Simulation summary

Formula & Space group & Functional & Average volume per atom [Å³/atom] & measured \\
\hline
tetragonal Co₂MnSi & P4/mmm & DFT-r2SCAN & 10.9 & Co2MnSi (Fm-3m): volume = 11.09 Å³/atom (diffraction) \\
Sc2Mn3Cu9Sb7 & P-6 & DFT-r2SCAN & 18.1 & - \\
monoclinic Nb₂PdSe₆ & C2/m & DFT-r2SCAN & 23.4 & - \\
betaII-lithium iron silicate & - & DFT-r2SCAN & 10.2 & volume = 10.44 Å³/atom (diffraction) \\
orthorhombic cesium ruthenate & Pnma & DFT-r2SCAN & 22.7 & - \\
triclinic iron(II) oxide & P-1 & DFT-r2SCAN & 9.6 & FeO (R-3m): volume = 10.07 Å³/atom (8 K, diffraction) \\
tetragonal Ba₂Hg & I4/mmm & optB86b-vdW & 43.1 & volume = 44.66 Å³/atom (diffraction) \\
Heusler Ni₂MnSn & - & DFT-r2SCAN & 13.6 & volume = 13.91 Å³/atom (diffraction) \\
2H-niobium disulfide & P6₃/mmc & DFT-r2SCAN & 20.5 & - \\
rhombohedral Cr₅Al₂C₃ & R-3m & DFT-r2SCAN & 10.8 & - \\
SrCu3Mn4O12 & Im-3 & r2SCAN+U & 9.5 & - \\
KCr3O8 & C2/m & DFT-HSE06 & 15.4 & volume = 14.85 Å³/atom (diffraction) \\